Calculated properties

CsNaPb2Br6 in P4/mmm, at 2 GPa
functional: DFT (PBE)
volume per atom: 39 Å³/atom

BAlPSb in Pmm2
functional: revPBE
D(E) averaged from about 0.2 eV below to about 0.2 eV above E_F: 0.287 states/eV per atom
average Fermi velocity: 5.092 10⁵ m/s

rhombohedral Mn₂STe in R3m, +0.75% shear, axes [0001] and [112̄0]
functional: DFT (PBE)
computed bandgap energy: 0.0 eV

LuScTa2O8 in P2, -3% uniaxial strain along [001]
functional: MACE-MPA-0+D3(BJ) (machine-learned potential)
volume per atom: 12 Å³/atom

hexagonal SnCs₄PBr₃ in P6̄m2
functional: PET-MAD-S 1.6 (machine-learned potential)
enthalpy of formation: -1.3 eV atom⁻¹

cubic Mg₃As₂ (magnesium arsenide) in Pn3̄m
functional: DFT (PBE)
volume per atom: 24 Å³/atom
expt.: volume 22.70 Å³/atom (diffraction)

NaLiNb2O6 in R3
functional: PW91
computed bandgap energy: 3.1 eV

tetragonal SiS2 in I-42d
functional: PBE+D3
volume per atom: 22 Å³/atom
expt.: volume 21.34 Å³/atom (diffraction)